Simulation summary

| compound | symmetry | case | experiment | functional | remark | vacuum work function [eV] |
|---|---|---|---|---|---|---|
| RuNiGe2 | Pmc21 | (010) surface, 6.2 Å film | - | GGA-PBEsol | - | 4.38 |
| CuAl2-type Zr2Ni (101) surface | - | t_film = 8.2 Å | - | GGA-PBE | - | 3.51 |
| hexagonal molybdenum monophosphide (11-20) surface | - | t_film = 6.4 Å | - | GGA-PBEsol | - | 4.61 |
| SnS2 (stannic sulfide) | - | S-site As in a sheet, 1 of 24 replaced | - | GGA-PBEsol | - | 6.27 |
| trigonal PdAgCuIn (11-20) surface | P3m1 | t_film = 9.1 Å | - | GGA-PBE | - | 4.13 |
| monoclinic ordered NiGe0.5Si0.5 (010) surface | P2_1/m | t_film = 3.4 Å | - | GGA-PBEsol | - | 4.62 |
| fcc gold (111) surface | - | t_film = 21.2 Å | work function = 5.5 eV ((111) face, two-photon photoemission) | revPBE+D3(BJ) | - | 5.12 |
| orthorhombic CoPd2Ni (110) surface | Pmm2 | t_film = 8.5 Å | - | r²SCAN | - | 4.92 |
| tetragonal Mo5As4 (110) surface | I4/m | t_film = 20.3 Å | - | r²SCAN | - | 4.19 |
| Zr2Ti2Te3Se5 | - | ultrathin sheet | - | GGA-PBE | - | 5.04 |
| Li5Bi | R32 | (10-10) surface, 9.1 Å film | - | vdW-DF-cx | - | 3.05 |
| YCI | - | C-site Cl in a sheet, dopant: Cl, 25% | - | optB86b-vdW | doubtful | 4.66 |
| hexagonal chromium disilicide (0001) surface | - | t_film = 10.5 Å | CrSi2 (P6222): work function = 3.7 eV | r²SCAN | - | 4.19 |
| hexagonal Mn3Pt (10-10) surface | P6_3/mmc | t_film = 8.9 Å | - | GGA-PBE | doubtful | 4.89 |
| tetragonal ordered Cs0.5K0.5 (110) surface | P4/mmm | t_film = 12.2 Å | - | PBEsol+D3(BJ) | - | 2.25 |
| orthorhombic NiFe (100) surface | Pmmn | t_film = 7.5 Å | - | r²SCAN | - | 4.10 |